Simulation summary

crystal; space group; theory; remark; result; observed
Li2BaCaAs2; No. 164; AFQMC; -; cohesive energy 3.292 eV/atom; -
RuAg; No. 51; HSEsol; -; "density of states within about 0.2 eV of the Fermi level 0.453 states/eV per atom; mean Fermi velocity 5.392 10⁵ m/s"; -
NbCuIn2; No. 123; DFT (PBEsol); -; "elastic constant C13 95.74 GPa; elastic constant C33 201.2 GPa; elastic constant C44 77.13 GPa; Drude plasma energy (mean over directions) 4.284 eV; Drude plasma energy (in the basal plane) 4.220 eV; Drude plasma energy (along c) 4.407 eV"; -
MoV; No. 221; PET-OMat-S (machine-learned potential); -; bulk modulus 218 GPa; -
RbLiMg3O4; No. 8; HISS; without LO-TO splitting; highest zone-center phonon frequency 652 cm⁻¹; -
AgInSiTe4; I-4; DFT (r2SCAN); doubtful: two programs disagree under PBEsol; "mean lattice thermal conductivity at 300 K 2.171 W/(m K); lattice thermal conductivity along the c axis at 300 K 2.139 W/(m K); mean lattice thermal conductivity at 300 K with a single isotope of each element 2.204 W/(m K)"; -
Na4H3F; No. 139; DFT (PBEsol); -; mean electron effective mass 0.53 electron masses; -
ordered Cd0.5Zn0.5Se; No. 8; BEEF-vdW; -; calculated smallest direct gap 0.696 eV; Cd0.5Zn0.5Se (alloy, F-43m): band gap 2.1 eV (experimental value quoted from Adachi's 2009 compilation)